How well do first-principles methods describe CaFeOS (P63mc)?

Volume. Calculations give 17.01 Å³/atom with DFT (r2SCAN) and 16.85 Å³/atom with DFT-PBE. Experiment gives 17.29 Å³/atom (293 K, diffraction).

Band gap. Calculations give 1.43 eV with GW (G0W0@r2SCAN), 0.67 eV with DFT (r2SCAN), 0.00 eV with DFT-PBE, 2.56 eV with hybrid DFT (HSE06) and 2.84 eV with PBEsol+U+V (U and V by linear response). Measurements give 1.43 eV (polar hexagonal layered, CaZnOS type, powder, diffuse reflectance UV-visible spectroscopy).